Simulation summary

zincite (zinc monoxide), (10-10) face, film 5.6 angstroms in thickness by DFT (PBE) → ionization energy 5.80 eV; vs observed: ionisation energy 7.82 eV ((10-10) face)
AuAg9InSn (Pm), Mg substituting for Ag (next to 8 Ag, 2 Au and 2 Sn), 1 in 18 by DFT-LDA → electronic density of states near the Fermi level (within about 0.4 eV) 0.285 states/eV per atom
cubic cesium hexabromostannate(IV), (111) face, film 12.5 angstroms in thickness by RPBE → EA 4.40 eV
B2 ScRh(110) surface (No. 221), film 13.5 angstroms in thickness by rVV10 → work function φ 4.25 eV
InCl (Cmcm), (001) surface, 6.7 Å film by HSE06@PBE → ionization energy 5.66 eV
PtCuAl4 (No. 166), Pt(Al)⁰ (10-fold site), 24-atom host supercell, chemical potentials taken from the elemental phases by r2SCAN meta-GGA (remark: doubtful: a label or description may not fit the structure that was computed) → formation energy -0.08 eV
omega-zirconium (No. 191) by DFT (PBEsol) → V/N 22.1 Å³ per atom; vs observed: Zr (Im-3m): volume 23.72 Å³/atom (diffraction)
SnGeSi4(010) surface (No. 44), hydrogen-terminated film, 8.1 Å thick by DFT (PBE) → EA 3.62 eV
indium(II) telluride(110) surface (No. 12), film 8.3 angstroms in thickness by r2SCAN+rVV10 (remark: doubtful: it includes the strain energy of another functional's geometry) → surface energy γ 0.28 J m-2
Ni2Cu3(110) surface (No. 139), film 3.5 angstroms in thickness by r2SCAN meta-GGA (remark: doubtful: it includes the strain energy of another functional's geometry) → surface energy γ 2.01 J m-2
Fe12Pt2SiGe (No. 139) by r2SCAN meta-GGA → electronic density of states near the Fermi level (within about 0.4 eV) 0.691 states/eV per atom, spin polarization near EF -53.67 %, max. atomic spin moment ms 2.963 μB
diamond (carbon), (111) face, hydrogen-terminated film, 16.4 Å thick by DFT (PBEsol) → nucleus-to-nucleus film thickness excluding hydrogen atoms 14.85 Å, closest contact distance among atoms other than hydrogen 1.529 Å
manganese monoselenide (No. 12), Sb(Se), (11-20)-oriented, in-plane biaxial strain of +2%, 1 of 18 sites doped by DFT (PBEsol) (remark: doubtful) → total spin moment ms of the cell 0.006 μB, max. atomic spin moment ms 4.084 μB
CoPtNiAl3(110) surface (No. 12), film 14.6 angstroms in thickness by DFT (PBE) → magnetization M 0.03 μ_B/atom
GaInO3 (No. 155), Mg(In), 1 in every 8 substituted by r2SCAN meta-GGA → total spin moment ms of the cell 1 μB, max. atomic spin moment ms 0.065 μB
Sc3Cu2Ru (No. 164) by DFT (PBE) → electronic density of states near the Fermi level (within about 0.4 eV) 0.709 states/eV per atom, Voigt–Reuss–Hill shear modulus 43.89 GPa, E_VRH 115.5 GPa, maximum zone-centre vibrational frequency of the computational cell 230.1 cm^-1, Drude plasma energy ħω_p averaged over directions 4.796 eV, intraband plasma frequency ωp (E ∥ ab) 4.704 eV
potassium palladium(II) chloride (No. 123) by rSCAN (remark: doubtful) → directionally averaged hole effective mass (harmonic mean) 2.667 mₑ
Ti5Nb (No. 191), Nb(Ti)⁰ (11-fold site), 36 atoms per supercell by r2SCAN meta-GGA → electronic density of states near the Fermi level (within about 0.4 eV) 1.144 states/eV per atom
Ti2AlC MAX phase, V(Al)⁰, 32 atoms per supercell by AM05 → electronic density of states near the Fermi level (within about 0.4 eV) 0.520 states/eV per atom
Ge5C3 (P-43m) by HSE06 hybrid DFT → theoretical band gap 0.00 eV
Mg2AgAu (No. 123) by PET-MAD-S 1.6 (machine-learned potential) (remark: doubtful: the cell and its end members may not have kept one structure) → formation energy referenced to the Pm-3m phases of MgAu and MgAg -20.60 meV atom⁻¹
Al4AsP3O16 (No. 82) by PBE+D3 → V/N 15.0 Å³ per atom
Ga4P3N (No. 215) by optB88-vdW → E_f -0.34 eV/atom
CsRbH2(11-20) surface (No. 166), film 8.8 angstroms in thickness by WC → EA 0.84 eV